At the WC level, nickel germanide (Ni₂Ge) (No. 194) (at 4.5 GPa) shows a density of states within about 0.2 eV of the Fermi energy of 0.599 states/eV per atom.

According to r2SCAN, cobalt iron vanadium oxide (CoFe₂VO₆) (No. 2) has a largest atomic spin magnetic moment of 4.000 μ_B.

At the PBE level, strontium cobalt oxide (SrCo₂O₃) (No. 65) ((010) biaxial strain, ε_∥ = +1.6%, ε_⊥ = 0) shows a mean nearest-neighbor separation of 2.006 angstrom, a shortest Co nearest-neighbour distance of 1.852 angstrom and a longest Co–neighbour distance in the first coordination sphere of 1.951 angstrom.

At the SevenNet-l3i5 (machine-learned potential) level, barium ruthenium tin oxide (Ba₂RuSnO₆) (No. 123) shows a volume per atom of 14.1 A^3/atom.

According to GW (G0W0@PBE), ordered Ge₀.₂₅Si₀.₇₅ (No. 160) has a calculated band gap of 1.04 eV.

At the MACE-MPA-0 (machine-learned potential) level, intermetallic CoCuAl₅ (No. 8) (-1.2% [010] uniaxial strain) shows a volume per atom of 14.2 A^3/atom.

At the PBE+U level, calcium titanium chromium oxide (CaTi₂Cr₂O₉) (No. 59) shows a net spin moment of 0.29 μB per atom.

At the PBE level, a two-dimensional (2D) nanosheet of ordered MoS₀.₅Se₁.₅ (remark: doubtful) shows an ionisation energy of 5.61 eV.

According to r2SCAN, ruthenium boride (RuB₂) (No. 59) (+2% [001] uniaxial strain) has a lowest zone-center optical phonon frequency (negative if imaginary) of 140.2 1/cm.

According to PBE, intermetallic RuMo (No. 65) (remark: doubtful: it relaxed to a cell whose proportions differ from the given one's by over 8%) has a density of states within about 0.2 eV of the Fermi energy of 1.052 states/eV per atom.

According to PBE, Sn (No. 194) has a volume per atom of 36.7 A^3/atom. In experiments on Sn (I41/amd), the volume is 27.06 Å³/atom (298 K, diffraction).

At the AM05 level, ordered W₀.₅Mo₀.₅Co (No. 65) (cell parameters taken from TaMoCo₂) shows a net spin moment of 0.00 μB per atom.

At the revPBE level, MgCdPbGeO₆ (No. 146) (remark: doubtful: it includes the strain energy of another functional's geometry) shows an enthalpy of formation of -1.29 eV per atom.

According to r2SCAN+D3(BJ), ordered Mg₀.₅Zn₀.₅S (No. 160) (remark: doubtful: it includes the strain energy of another functional's geometry) has an enthalpy of formation of -1.36 eV per atom.

According to PBE, cobalt iridium nickel arsenide (Co₂IrNiAs₂) (No. 189) ((0001)-plane biaxial strain: +2%) has a unit cell dimension a of 6.553 angstrom, a c-axis length of 6.368 angstrom, a mass per unit volume of 10.91 g/cc, a mean nearest-neighbor separation of 2.396 angstrom, a shortest Co nearest-neighbour distance of 2.449 angstrom and a longest Co–neighbour distance in the first coordination sphere of 2.910 angstrom.

At the PBE0 level, Li2ZnTiH8 (P-1) (+1.5% uniaxial strain along [001]) shows a calculated band gap of 3.11 eV.